How well do first-principles methods describe chalcopyrite AgGaSe2?

### Pressure slope of the gap
| source | value | notes |
|---|---|---|
| measured | 53 meV/GPa | chalcopyrite, 300 K |
| r2SCAN+rVV10 | 47 meV/GPa | calculated |
| r2SCAN | 47.9 meV/GPa | calculated |

### C33
| source | value | notes |
|---|---|---|
| measured | 70.7 GPa | inelastic neutron scattering |
| BLYP | 53.1 GPa | calculated |
| r2SCAN+D3 | 68.3 GPa | calculated |
| HSE06 | 66.4 GPa | calculated |
| LDA | 78.42 GPa | calculated |
| r2SCAN | 66.8 GPa | calculated |
| OFR2 | 70.8 GPa | calculated |
| r2SCAN+rVV10 | 68.3 GPa | calculated |
| MACE-MPA-0 (machine-learned potential) | 52.46 GPa | calculated |
| PBE | 57.37 GPa | calculated |
| r2SCAN0 | 70 GPa | calculated |
| r2SCAN+D4 | 68.1 GPa | calculated |
| PBE0 | 67.1 GPa | calculated |
| r2SCAN+rVV10 and r2SCAN | 68.4 GPa | calculated |
| PBEsol | 70.97 GPa | calculated |

### Electronic dielectric constant
| source | value | notes |
|---|---|---|
| measured | 6.8 | chalcopyrite |
| HSE06 | 6.91 | calculated |
| r2SCAN and r2SCAN+rVV10 | 7.75 | calculated |
| HSE06+D3 | 6.92 | calculated |
| r2SCAN with independent particles and HSE06's gap | 7.15 | calculated |
| r2SCAN+rVV10 shifted to the HSE06 gap | 7.22 | calculated |
| r2SCAN | 7.76 | calculated |
| r2SCAN+rVV10 with independent particles and HSE06's gap | 7.22 | calculated |
| HSEsol | 7.14 | calculated |
| r2SCAN+rVV10 and r2SCAN | 7.75 | calculated |
| r2SCAN with independent particles and HSE06's gap, on the r2SCAN structure | 7.17 | calculated |
| r2SCAN with independent particles and G0W0's gap, on the r2SCAN structure | 7.09 | calculated |
| r2SCAN with independent particles and r2SCAN's gap, on the r2SCAN structure | 8 | calculated |
| r2SCAN shifted to the HSE06 gap | 7.17 | calculated |
| r2SCANh | 7 | calculated |